| formula | symmetry | case | method | volume per atom [A^3/atom] | measured |
|---|---|---|---|---|---|
| TaPO₅ | P4/nmm | at a pressure of 20 GPa | PET-OMAD-S (machine-learned potential) | 10.7 | TaPO5 (P21/c) at ambient pressure: volume 14.08 Å³/atom (diffraction) |
| YAuS₂ | R3̄m | - | PET-OMat-S (machine-learned potential) | 27.2 | - |
| Ti₄ZrMo₃C₄ | R3m | - | PET-MAD-S 1.6 (machine-learned potential) | 13.2 | - |
| Cu₂Ag₃ | Immm | - | SevenNet-l3i5 (machine-learned potential) | 15.6 | - |